Calculated properties

InAsSnS (space group R3m, #160) by r2SCAN -> volume 27.5 Å³ per atom
BiSbSSe₂ (space group P3m1, #156) by optPBE-vdW -> volume 29.0 Å³ per atom
In₄Ga₂As₃Sb₃ (space group P3m1, #156), [11̄00] axis strained uniaxially by +0.5% by PET-OMat-S (machine-learned potential) -> volume 31.2 Å³ per atom
SrO₂ (space group Immm, #71), P = 7.5 GPa by HSE06 -> volume 14.2 Å³ per atom [measured: SrO2 (I4/mmm) at ambient pressure: volume = 13.76 Å³/atom (diffraction)]
RbIF₆ (space group R3̄m, #166) by r2SCAN (remark: doubtful: two programs disagree under PBEsol) -> volume 17.6 Å³ per atom
CaMgGe (space group P4/nmm, #129) by LDA -> volume 22.9 Å³ per atom
Re4S4Te3Se (space group R3m) by rMS-RPBEl -> volume 21.0 Å³ per atom
ScTa₂Al₄ (space group I4/mmm, #139) by r2SCAN+SOC -> volume 17.6 Å³ per atom